[HSEsol] Bi₂Mg₂LiCs [C2/m]: calculated smallest direct band-gap energy Eg,dir = 1.30 eV, ρ = 5.05 g/cm^3, ΔE vs. competing phases = 40 meV per atom
[HSE06 hybrid DFT] SnLi₂SiS₄ [I-42m]: calculated smallest direct band-gap energy Eg,dir = 2.58 eV
[r2SCAN+rVV10] Bi₂Yb₂Ba₂O [I4/mmm]: net spin moment = 0.00 μB/atom
[r2SCAN meta-GGA] CuHf₂Mg₂P₄ [P-6m2]: ρ = 6.22 g/cm^3, ΔE vs. competing phases = 58 meV per atom, cohesive energy per atom = 4.66 eV/atom, D(EF) = 0.27 per eV per atom
[r2SCAN meta-GGA] MnGa2S4 [I-4]: calculated smallest direct band-gap energy Eg,dir = 2.54 eV [measured: band gap 3.47 eV (single crystal, in the basal plane, spectroscopic ellipsometry)]
[DFT (PBE)] BeZnCuBS₄ [I-4], NM calculation: calculated VBM–CBM gap = 2.20 eV
[r2SCAN+rVV10] GaLaBa₂S₅ [Ima2]: atomic volume = 25.4 Å3/atom
[r2SCAN meta-GGA] Na2Ba(O2)2 [I-42d]: atomic volume = 16.4 Å3/atom